| compound | space group | case | functional | result | experiment |
|---|---|---|---|---|---|
| CsCl-type potassium hydride | - | -2.4% biaxial strain parallel to (001) | r²SCAN+D4 | volume per atom 17.8 Å^3/atom | unstrained KH (Fm-3m): volume = 23.15 Å³/atom (diffraction) |
| NaZnAsO$_4$ (sodium zinc arsenate) | I$\bar{4}$, No. 82 | - | r²SCAN-L | E$_{form}$ -1.60 eV per atom | - |